DFT results

| formula | symmetry | case | theory | remark | theoretical band gap Eg [eV] | lab value |
|---|---|---|---|---|---|---|
| cesium lead chloride | R-3c | - | LDA (VWN) | - | 2.2 | - |
| YZrSn2 | Pm | - | HSE06 hybrid DFT | - | 0.0 | - |
| AuPd | Pmmn | on the lattice of AuCu | HSE06 hybrid DFT | - | 0.0 | - |
| molybdenum trioxide-II | - | +4.5% biaxial strain in the (001) plane | HISS | - | 4.5 | unstrained MoO3 (Pnma): band gap 2.8 eV (powder, diffuse reflectance) |
| GaAl2As3 | I-4m2 | +2.4% biaxial strain in the (110) plane | HSE06 hybrid DFT | - | 1.9 | - |
| YAgCuIn | Imm2 | - | HSE12s | - | 0.0 | - |
| ScNi2Ge2 | I4/mmm | - | LDA (VWN) | - | 0.0 | - |
| zinc blende SnGe | - | +4.5% biaxial strain in the (001) plane | HSE06 hybrid DFT | doubtful | 0.3 | - |